We ran r2SCAN+U on F<sub>6</sub>FeZr (P-1) and found that its E<sub>form</sub> is -3.47 eV/atom.
We ran DFT (r2SCAN) on Ca<sub>2</sub>O<sub>5</sub>Rh (Pnma) and found that its E<sub>form</sub> is -1.90 eV/atom.
When Zr2Ti2N3 (C2/m) is calculated with DFT (r2SCAN), the E<sub>form</sub> is -1.76 eV/atom.
We ran DFT (r2SCAN) on Ag<sub>2</sub>GeMgS<sub>4</sub> (Pc) and found that its E<sub>form</sub> is -0.66 eV/atom.
We ran DFT (r2SCAN) on TiMnFeAl (F-43m) and found that its E<sub>form</sub> is -0.24 eV/atom.
When Hf2Mn3Fe (R-3m) is calculated with DFT (r2SCAN), the E<sub>form</sub> is -0.14 eV/atom.
We ran r2SCAN+rVV10 on As<sub>6</sub>Hf<sub>3</sub>Mo (P2<sub>1</sub>/m) (spin polarisation off) and found that its E<sub>form</sub> is -0.71 eV/atom.
When LiCr2Re2F15 (C2/c) is calculated with r2SCAN+U, the E<sub>form</sub> is -2.67 eV/atom.
When Al2TiTe5 (P3m1) is calculated with r2SCAN+rVV10, the E<sub>form</sub> is -0.59 eV/atom.
We ran r2SCAN+rVV10 on RuS<sub>3</sub>Ti (P-1) and found that its E<sub>form</sub> is -1.14 eV/atom.
When D8m Cr<sub>5</sub>Si<sub>3</sub> (spin polarisation off) is calculated with DFT (r2SCAN), the E<sub>form</sub> is -0.13 eV/atom. In the lab, Cr5Si3 (I4/mcm) shows a formation enthalpy of -270 kJ/mol.
When Co<sub>2</sub>O<sub>3</sub> (R-3c) is calculated with r2SCAN+U, the E<sub>form</sub> is -1.18 eV/atom.
We ran r2SCAN+rVV10 on Cu<sub>2</sub>HfMnS<sub>4</sub> (C2/m) and found that its E<sub>form</sub> is -1.02 eV/atom.
We ran DFT (r2SCAN) on P<sub>2</sub>S<sub>6</sub>Zn (I-42d) and found that its E<sub>form</sub> is -0.38 eV/atom.
We ran DFT (r2SCAN) on Heusler Co<sub>2</sub>SnTi and found that its E<sub>form</sub> is -0.37 eV/atom. Measurements on it find a formation enthalpy of -154 kJ/mol (powder, 298 K, high-temperature direct synthesis calorimetry).
When Ni (Fm-3m) (spin polarisation off) is calculated with DFT (r2SCAN), the E<sub>form</sub> is 0.12 eV/atom.